SnGeSi2O8 [Pm, no. 6] | DFT-r2SCAN | volume 9.2 Å³/atom
LiHTaNbO6 [R3] | DFT-PBE (remark: doubtful) | mean electron effective mass 1.99 m_e
MoNbCN [R3m, no. 160], under 12 GPa | DFT-PBE | change in volume -3.882 %
Au2PbPSb [Amm2, no. 38] | WC (remark: doubtful: it includes the strain energy of another functional's geometry) | formation energy 0.22 eV/atom
KMnF3 (potassium manganese fluoride) [P4/mmm, no. 123] | rSCAN | largest spin moment on one atom 4.597 μB; vs expt.: KMnF3 (Pnma): ordered moment 4.8 μB (for Mn, give or take 0.2, at 10 K, by neutron diffraction, on a powder)
wurtzite copper(I) chloride [P63mc, no. 186], (0001) plane strained biaxially by +1%, remaining dimensions unchanged | GW (G₀W₀@LDA) | calculated band gap 1.53 eV; vs expt.: unstrained CuCl (F-43m): band gap 3.4 eV (direct)
HfRuWN3 [I4mm, no. 107] | PET-OMat-S (machine-learned potential) (remark: without LO-TO splitting) | highest zone-center phonon frequency 747 cm-1
Ga2SeS [P63mc], +1% uniaxial strain along [1-100] | SevenNet-l3i5+D3(BJ) (machine-learned potential) | energy relative to the unstrained cell 0.520 meV/atom | uniaxial stress, positive in tension 0.718 GPa
HfZrSe4 [P21/c, no. 14] | DFT-PBEsol | energy relative to the P-4m2 structure -134.8 meV/atom
L12 Cu3Al | DFT-PBEsol | volume 12.0 Å³/atom
Pb4SSe3 [Pmm2, no. 25] | DFT-PBE (remark: doubtful: the gap is so narrow that the bands may be inverted) | mean electron effective mass 0.14 m_e
Fe4PtPdNi2 [Pmm2, no. 25], (100) biaxial strain, ε = -3% | DFT-PBEsol | net magnetic moment 1.60 μB/atom
SnSSe, 2D sheet | HSE03 (remark: doubtful) | ionization energy 6.24 eV
Ti2WNiSi4 [Pm, no. 6] | DFT-PBEsol | lattice constant a 4.966 Å | lattice constant b 3.654 Å | lattice constant c 6.088 Å | density 6.835 g/cm³ | mean distance to the nearest neighbour 2.399 Å | β of the conventional cell 97.66 °
rock-salt silver bromide, under 4 GPa | SevenNet-l3i5 (machine-learned potential) | volume 23.1 Å³/atom; vs expt.: AgBr (Fm-3m) at ambient pressure: volume 24.07 Å³/atom (diffraction)
YScTi2O6 [P-3m1] | MACE-MPA-0 (machine-learned potential) | formation energy -3.30 eV/atom
Hg5S3Se2 [I-4m2, no. 119] | DFT-r2SCAN (remark: without LO-TO splitting) | highest zone-center phonon frequency 257 cm-1
Mg2CoO3 [Immm, no. 71] | PBE+U | largest spin moment on one atom 2.670 μB
ZrTaSi2 [Pmmm] | DFT-PBEsol | volume 16.4 Å³/atom
ErTiC4 [Pmmm, no. 47] | DFT-PBEsol | density of states within about 0.2 eV of the Fermi level 0.895 states/eV per atom | spin polarisation near the Fermi level -69.83 % | largest spin moment on one atom 2.353 μB
TiWGe [P-62m], at 12 GPa | DFT-PBEsol | volume 14.6 Å³/atom
Mo3Fe3Ga2C2 [P-4m2, no. 115] | MACE-MPA-0 (machine-learned potential) | volume 12.4 Å³/atom
Bi2VAsO8 [I-4, no. 82] | r²SCAN0 | calculated smallest direct gap 4.600 eV
β-silicon nitride, starting from the P63 structure | PBE+D3(BJ) | energy relative to the P63/m structure -0.01 meV/atom